Crystal & Space group & Functional & RPA atomic volume [Å^3/atom] & measured \\
\hline
BeB2C2 & Pm & the RPA on the volume (on PBEsol's orbitals) & 7.95 & - \\
LiBaF3 & Pm-3m & the RPA on the volume (on PBEsol's orbitals) & 12.63 & - \\
Ba$_{2}$BiAt & P6$_{3}$/mmc & the RPA on the volume (on PBEsol's orbitals) & 47.04 & - \\
NaScTi2O6 & R3 & the RPA on the volume (on PBEsol's orbitals) & 11.16 & - \\
Li5ON & R-3m & the RPA on the volume (on PBEsol's orbitals) & 8.43 & - \\
α-PbF$_{2}$ & Pnma & the RPA on the volume (on PBEsol's orbitals) & 15.91 & volume 15.91 Å³/atom (diffraction) \\
Cs4KBr5 & P4/mmm & the RPA on the volume (on PBEsol's orbitals) & 37.36 & - \\
chalcopyrite ZnSiAs$_{2}$ & I-42d & the RPA on the volume (on PBEsol's orbitals) & 21.73 & - \\